Calculated properties

According to DFT-PBE, orthorhombic OsB2 (space group Pmmn) has a bulk modulus of 312 GPa. Measurements on it find a bulk modulus of 343 GPa (equation of state).
At the DFT-r2SCAN level, Au<sub>4</sub>In<sub>3</sub>Sn<sub>5</sub> (space group P-43m) shows a bulk modulus of 72 GPa.
According to DFT-r2SCAN, Pt<sub>7</sub>Sb (space group Fm-3m) has a bulk modulus of 239 GPa.
According to r2SCAN+rVV10, SmTaO<sub>4</sub> (space group Cmc2<sub>1</sub>) has a bulk modulus of 133 GPa.